[DFT-PBE] TaSiC2 [P6_3mc, hexagonal]: volume = 12.4 Å³/atom
[DFT (LDA)] MoSSe [P-6m2, hexagonal]: volume = 18.2 Å³/atom
[DFT (LDA)] Pb4S2SeTe [Pm, monoclinic]: volume = 27.9 Å³/atom
[MACE-MPA-0 (machine-learned potential)] KCo2Zn9 [P6/mmm, hexagonal], 9 GPa: volume = 14.4 Å³/atom
[PBEsol+D3] rocksalt NaF [Fm-3m, cubic]: volume = 12.1 Å³/atom; vs experiment: volume = 12.44 Å³/atom (303 K, diffraction)
[DFT-PBE] Ta2CN [Pmmm, orthorhombic]: volume = 11.1 Å³/atom
[DFT-PBE] Rh6PbGe [P-6m2], -1.2% biaxial strain in the (0001) plane: volume = 15.0 Å³/atom
[PET-MAD-S 1.6 (machine-learned potential)] HfZr2TaSi4 [Pmmm, orthorhombic]: volume = 17.5 Å³/atom
[PBE+D2] ideal beta-cristobalite GeO2 [Fd-3m]: volume = 21.3 Å³/atom; vs experiment: GeO2 (P42/mnm): volume = 9.26 Å³/atom (diffraction)
[LAK] SiGe [R-3m, rhombohedral]: volume = 22.0 Å³/atom
[PET-OMat-S+D3(BJ) (machine-learned potential)] YLiS2O8 [Amm2, orthorhombic], 10 GPa: volume = 10.6 Å³/atom
[DFT-r2SCAN] TlCaCl3 [Pm-3m, cubic]: volume = 30.4 Å³/atom